Simulation summary

Ba2CuTeSe6 (I4/m)
functional: DFT-PBEsol
remark: without LO-TO splitting
highest Γ-point phonon frequency: 223 1/cm

Ta2NbVO10 (#38)
functional: PET-MAD-S 1.6 (machine-learned potential)
remark: without LO-TO splitting
highest Γ-point phonon frequency: 1014 1/cm

ZrO2 (P42/nmc), -0.5% uniaxial strain along [110]
functional: rigid-ion Morse (force field)
remark: doubtful; without LO-TO splitting
highest Γ-point phonon frequency: 915 1/cm
experiment: unstrained ZrO2 (tetragonal, P42/nmc): highest zone-centre phonon 648 cm⁻¹ (powder, Raman spectroscopy)

SnTiO2S (#123)
functional: SevenNet-0 (machine-learned potential)
remark: without LO-TO splitting
highest Γ-point phonon frequency: 351 1/cm

Al3P2As (#156)
functional: GFN1-xTB (tight binding)
remark: without LO-TO splitting
highest Γ-point phonon frequency: 413 1/cm

TiSiC2 (#156), +3% biaxial strain in the (0001) plane, other dimensions held
functional: DFT-PBEsol
remark: without LO-TO splitting
highest Γ-point phonon frequency: 759 1/cm

Au4InAgSn6 (#156)
functional: PET-OMat-S (machine-learned potential)
remark: without LO-TO splitting
highest Γ-point phonon frequency: 152 1/cm

GeSi3 (P3m1)
functional: DFT-PBEsol
remark: without LO-TO splitting
highest Γ-point phonon frequency: 490 1/cm
experiment: Si0.75Ge0.25 (diamond-type random alloy, Fd-3m): highest zone-centre phonon 502 cm⁻¹ (film, 300 K, Raman scattering)

YPbPS (#123)
functional: SevenNet-0 (machine-learned potential)
remark: without LO-TO splitting
highest Γ-point phonon frequency: 205 1/cm

hcp Ag, -1% uniaxial strain along [0001]
functional: EAM (force field)
remark: without LO-TO splitting
highest Γ-point phonon frequency: 172 1/cm

Ti2InC (P63/mmc), at 12 GPa
functional: DFT-r2SCAN
remark: without LO-TO splitting
highest Γ-point phonon frequency: 682 1/cm

CoAlO3 (#148), at 3 GPa
functional: DFT-PBEsol
remark: without LO-TO splitting
highest Γ-point phonon frequency: 734 1/cm

ordered Ge0.5Sn1.5C3 (#8)
functional: PET-MAD-S 1.6 (machine-learned potential)
remark: without LO-TO splitting
highest Γ-point phonon frequency: 1261 1/cm

Mg3SSe2 (#119)
functional: MACE-MPA-0 (machine-learned potential)
remark: without LO-TO splitting
highest Γ-point phonon frequency: 320 1/cm

Sn2GePb (#24)
functional: PET-OMat-S (machine-learned potential)
remark: without LO-TO splitting
highest Γ-point phonon frequency: 191 1/cm

Cu2CdPb (#225)
functional: PET-OMat-S (machine-learned potential)
remark: without LO-TO splitting
highest Γ-point phonon frequency: 110 1/cm

HfTaVSi6 (#3)
functional: MACE-MPA-0 (machine-learned potential)
remark: without LO-TO splitting
highest Γ-point phonon frequency: 385 1/cm

NbP (#187)
functional: PET-MAD-S 1.6 (machine-learned potential)
remark: without LO-TO splitting
highest Γ-point phonon frequency: 353 1/cm
experiment: NbP (I41md): highest zone-centre phonon 391 cm⁻¹ (single crystal, Raman at room temperature)

ordered In0.5Al0.5O (#194)
functional: MACE-MPA-0 (machine-learned potential)
remark: without LO-TO splitting
highest Γ-point phonon frequency: 589 1/cm

Nowotny–Juza LiZnAs
functional: DFT-PBEsol
remark: without LO-TO splitting
highest Γ-point phonon frequency: 333 1/cm

2H-SiC, -1% uniaxial strain along [0001]
functional: DFT-r2SCAN
remark: without LO-TO splitting
highest Γ-point phonon frequency: 864 1/cm
experiment: unstrained SiC (3C (zinc blende), F-43m): highest zone-centre phonon 797.5 cm⁻¹ (292 K, FTIR reflectance)

fluorite-type Al2Cu, -3% biaxial strain in the (001) plane
functional: DFT-PBEsol
remark: without LO-TO splitting
highest Γ-point phonon frequency: 331 1/cm

rutile TiO2, -3% biaxial strain in the (001) plane, other dimensions held
functional: DFT-PBEsol
remark: without LO-TO splitting
highest Γ-point phonon frequency: 877 1/cm
experiment: unstrained TiO2 (rutile, P42/mnm): highest zone-centre phonon 826 cm⁻¹ (Raman-active B2g mode)

cubic BP, +1.5% biaxial strain in the (001) plane
functional: MACE-MPA-0 (machine-learned potential)
remark: without LO-TO splitting
highest Γ-point phonon frequency: 487 1/cm
experiment: unstrained BP (zinc blende, F-43m): highest zone-centre phonon 794 cm⁻¹ (300 K, Raman scattering)

ScYAl2N4 (#6)
functional: MACE-MPA-0 (machine-learned potential)
remark: without LO-TO splitting
highest Γ-point phonon frequency: 669 1/cm

γ-Sn3N4
functional: DFT-PBE
remark: without LO-TO splitting
highest Γ-point phonon frequency: 700 1/cm

ordered Cd0.5Hg0.5Se0.5Te0.5 (#156), -1.5% uniaxial strain along [0001]
functional: PBE+D3(BJ)
remark: without LO-TO splitting
highest Γ-point phonon frequency: 175 1/cm

Cs2VPbI6 (Fm-3m)
functional: DFT-PBEsol
remark: without LO-TO splitting
highest Γ-point phonon frequency: 179 1/cm

In6Se7 (#11)
functional: PET-MAD-S 1.6 (machine-learned potential)
remark: without LO-TO splitting
highest Γ-point phonon frequency: 222 1/cm

Sn3Ge3N8 (R3)
functional: SevenNet-l3i5 (machine-learned potential)
remark: without LO-TO splitting
highest Γ-point phonon frequency: 757 1/cm

ordered GeZr0.5Ti0.5O3 (#25)
functional: MACE-MPA-0 (machine-learned potential)
remark: doubtful: it relaxed to a cell whose proportions differ from the given one's by over 8%; without LO-TO splitting
highest Γ-point phonon frequency: 815 1/cm

WMoSe4, sheet
functional: PET-OMat-S+D3(BJ) (machine-learned potential)
remark: without LO-TO splitting
highest Γ-point phonon frequency: 339 1/cm